DFT results

* CdS in C2/m, no. 12: r2SCAN+rVV10 theoretical least direct gap 1.67 eV; vs observed: CdS (P63mc): band gap 2.45 eV (298 K)
* SrCrO₃ in P4/mmm, no. 123: r2SCAN+U density 5.59 g/cm³, energy above competing phases 32 meV/atom
* Ba₂Ca₃Si₂N₆ in C2/m, no. 12: r2SCAN+U ΔSCF, scaled to measurement estimated energy of Ce³⁺'s lowest 4f-5d absorption 1.76 eV
* Ag₃As in Pmmn, no. 59, (001) surface, slab: large: RPBE adsorption energy of S by RPBE -0.28 eV
* AcZr35 in P-6m2: r2SCAN meta-GGA formation energy 0.0 eV/atom
* Ba5SrPb2Ti3SnO18 in P1: r2SCAN meta-GGA net magnetic moment 0.0 μB/atom
* chalcopyrite ZnSiAs₂: HSE06 hybrid DFT theoretical least direct gap 1.77 eV, theoretical band gap with spin-orbit coupling 1.70 eV; vs observed: smallest direct gap 2.13 eV (chalcopyrite, 298 K), band gap 1.7 eV
* ZnSnP₂ in P31m, no. 157, (101̄0) surface: r2SCAN+rVV10 surface energy 0.7 J/m2
* La2MgTiO6 in P21/c: DFT (PBEsol) density 6.15 g/cm³, energy above competing phases -23 meV/atom
* Hf₅C₃Te in P6̄2m, no. 189, (0001) surface: r2SCAN meta-GGA surface energy 0.1 J/m2
* ZrReN₃ in Cmcm, no. 63, (132) surface: r2SCAN meta-GGA surface energy 1.3 J/m2
* Ni₆Ag₃Cd₂In₁₃ in Amm2, no. 38: r2SCAN meta-GGA density 8.50 g/cm³, energy above competing phases 23 meV/atom, cohesive energy 3.05 eV/atom, states at Fermi level 0.37 per eV per atom
* Mg₂ZnTe₃O₁₂ in P3̄1m, no. 162: r2SCAN meta-GGA formation energy -1.5 eV/atom
* RbAlTiO₄ in Pna2₁, no. 33, interstitial H: the study of a defect (r2SCAN, against HSE06's band edges) defect's formation energy in mid-gap, under the growth that favours it 0.73 eV
* RbSrCl₃ in R3̄, no. 148: a fit to the RPA's screening (on r2SCAN's bands) inverse range of the screening 1.23 Å⁻¹
* Cs₃BiO₃ in P2₁3, no. 198: the study of doping limits (r2SCAN+rVV10, against HSE06's band edges) n-type doping limit below the conduction-band bottom 0.54 eV
* AlSbTe₃ in P3̄m1, no. 164: rev-vdW-DF2 volume 33 Å³/atom
* SrLaPTe in R3m, no. 160: HSE06+D3 net magnetic moment 0.0 μB/atom
* Hf₃GeSi₅ in Cmcm, no. 63, (110) surface: DFT (PBEsol) surface energy 1.7 J/m2
* K₂PdP₂ in Cmcm, no. 63: HSE06 hybrid DFT theoretical least direct gap 1.90 eV, theoretical band gap with spin-orbit coupling 1.78 eV
* Na2MgCl4 in Pbam: r2SCAN+rVV10 density 2.32 g/cm³, energy above competing phases 5 meV/atom, cohesive energy 3.51 eV/atom
* Sn₃Ge₃N₈ in R3̄m, no. 166: DD-r2SCANH with spin-orbit coupling excess of the least direct gap over the band gap by DD-r2SCANH 0.00 eV
* KZn₈GaAl₁₀S₂₄ in P1, no. 1, (011̄) surface: r2SCAN meta-GGA surface energy 0.6 J/m2
* ScZr₆N₈ in Fm3̄m, no. 225: r2SCAN meta-GGA formation energy -1.9 eV/atom